Formula & Space group & System & Functional & Remark & Result & experiment \\
\hline
AlMgY2 & P4/mmm & - & HSE06 & - & electronic density of states near the Fermi level (within about 0.2 eV) 0.464 states/eV per atom; mean Fermi speed 4.247 10⁵ m/s; Hill shear modulus 37.16 GPa; Young's modulus (Voigt–Reuss–Hill average) 90.75 GPa; c11 80.37 GPa; c12 39.82 GPa & - \\
Mn2HfS6 & P-3m1 & - & r2SCAN+rVV10 & - & largest local spin magnetic moment μ_spin 3.244 μB & - \\
Be2SSe & I-42d & at 4 GPa & SevenNet-l3i5 (machine-learned potential) & - & average volume per atom 15.2 Å³/atom & - \\
SnHfS2Te2 & P3m1 & - & HSE06+D3(BJ) & - & average volume per atom 25.3 Å³/atom & - \\
Mo3C2 & R-3c & - & vdW-DF3-opt2 & - & electronic density of states near the Fermi level (within about 0.2 eV) 0.740 states/eV per atom & - \\
ordered Cd0.6Hg0.4S0.6Se0.4 & R3m & - & Stillinger-Weber (force field) & - & c44 27.65 GPa; Poisson's ratio (Voigt–Reuss–Hill average) 0.276; polycrystalline P-wave velocity 3.957 km/s; transverse sound velocity vt of the polycrystalline aggregate 2.200 km/s; elastic Debye temperature θD 245.9 K & - \\
Zr2Hf2CN3 & Cmmm & - & PBEsol & - & elastic Debye temperature θD 594.1 K & - \\
BaLi2Na2P2 & R-3m & - & AK13 & - & calculated energy gap 2.44 eV & - \\
AlBN2 & Pc & +1% strain applied along the [001] axis & r2SCAN+rVV10 & - & maximum first-shell bond length around aluminum 1.945 Å; mean lateral strain ε_lat -0.237 % & - \\
Cu2VNb2 & Fmmm & - & MGGAC & - & electronic density of states near the Fermi level (within about 0.4 eV) 0.636 states/eV per atom & - \\
PdHf4 & I4/mmm & - & PBEsol & without LO-TO splitting & ω_max(Γ) 147 1/cm & - \\
B2 CoAl & Pm-3m & +3% biaxial strain in the (111) plane, other dimensions held & MS2 & - & electronic density of states near the Fermi level (within about 0.2 eV) 0.445 states/eV per atom; mean Fermi speed 2.480 10⁵ m/s; strain energy per atom 27.78 meV per atom; ⟨σ∥⟩ (tension positive) 13.03 GPa & - \\
AgTi4 & I4/mmm & - & r2SCAN & - & volumetric mass density 5.784 g/cm3; mean nearest-neighbour distance 2.851 Å; a-axis lattice constant 2.911 Å; unit cell dimension c 20.29 Å; average of the 8 shortest interatomic distances from the Ag site 2.913 Å & - \\
ordered Mg0.25Cd0.5Zn0.25S & R3m & - & HSE06 & - & lowest zone-center optical phonon frequency (negative if imaginary) 37.25 1/cm & - \\
KAuO & I4/mmm & - & HSE06 & - & calculated minimum direct band gap 2.982 eV & - \\
IrPS & P213 & - & PBEsol & - & calculated energy gap 1.61 eV & - \\
MoTa4 & R-3m & - & r2SCAN & - & average volume per atom 17.5 Å³/atom & - \\
Ga4SiGeS2 & I-4 & - & MACE-MPA-0 (machine-learned potential) & - & transverse sound velocity vt of the polycrystalline aggregate 2.470 km/s; elastic Debye temperature θD 292.5 K & - \\
AlBNP & P3m1 & -1% strain applied along the [1-100] axis & PBEsol & - & strain energy per atom 1.270 meV per atom; σ (uniaxial, tension positive) -3.452 GPa & - \\
YNa2SbSe4 & P2/m & - & LDA & - & enthalpy of formation -1.19 eV/atom & - \\
ordered In0.25Al0.75As0.5Sb0.5 & R3m & ε_biax = -3% in the (0001) plane & AM05 & - & calculated energy gap 0.37 eV & - \\
monoclinic In2Ge2O7 & - & ε_biax = +1% in the (001) plane & r2SCAN & - & maximum first-shell bond length around indium 2.250 Å; strain perpendicular to the (001) plane -1.062 % & - \\
cubic Ti2MgO4 & - & ε_biax = +2% in the (110) plane & r2SCAN & - & calculated energy gap 0.00 eV & - \\
SrAu2Ga & R-3m & - & PBEsol & - & c13 38.08 GPa; c33 72.85 GPa; c44 19.35 GPa; isotropically averaged Drude plasma energy 6.315 eV; unscreened plasma energy in the basal plane 7.420 eV; direction-averaged ρλ 11.88 10⁻¹⁶ Ω m² & - \\
ordered Ge0.125Si0.875 & P-4m2 & ε_biax = +3% in the (001) plane & Tersoff (force field) & - & strain energy per atom 15.61 meV per atom; ⟨σ∥⟩ (tension positive) 4.011 GPa & - \\
ordered Zn0.5Hg0.5Se0.5Te0.5 & P3m1 & - & r2SCAN & - & a-axis lattice constant 4.322 Å; unit cell dimension c 14.31 Å; volumetric mass density 6.777 g/cm3; mean nearest-neighbour distance 2.592 Å; minimum distance from Se to its nearest neighbors 2.451 Å; maximum first-shell bond length around selenium 2.681 Å & - \\
LiNbO3-type TiMgO3 & - & - & MACE-MPA-0 (machine-learned potential) & - & c44 63.45 GPa; Poisson's ratio (Voigt–Reuss–Hill average) 0.290; polycrystalline P-wave velocity 8.247 km/s; transverse sound velocity vt of the polycrystalline aggregate 4.487 km/s; elastic Debye temperature θD 678.4 K & TiMgO3 (R-3): Debye temperature = 687 K (from elastic constants, from the density and sound velocities measured by Liebermann); TiMgO3 (ilmenite structure, R-3): longitudinal speed of sound = 8.38 km/s (polycrystal), transverse speed of sound = 4.49 km/s (polycrystal) \\
In2Ga2AsSb3 & P-4m2 & - & HSE06 & - & calculated energy gap 0.26 eV & - \\
NiTa5 & P-1 & - & r2SCAN & - & electronic density of states near the Fermi level (within about 0.4 eV) 0.856 states/eV per atom; largest normal-mode wavenumber at the simulation cell's Brillouin-zone center 192.7 1/cm & - \\
Cd2PbSeTe2 & Cm & -0.75% strain applied along the [010] axis & r2SCAN & - & strain energy per atom 0.200 meV per atom; σ (uniaxial, tension positive) -0.239 GPa & - \\
GaYLaGe & Amm2 & - & HSE06 & - & enthalpy of formation -0.87 eV/atom & - \\
ordered Mg0.6Zn0.4Te & I-4m2 & [001] axis strained by +2.25%, remaining dimensions unchanged & HSE06 & - & calculated minimum direct band gap 2.530 eV & - \\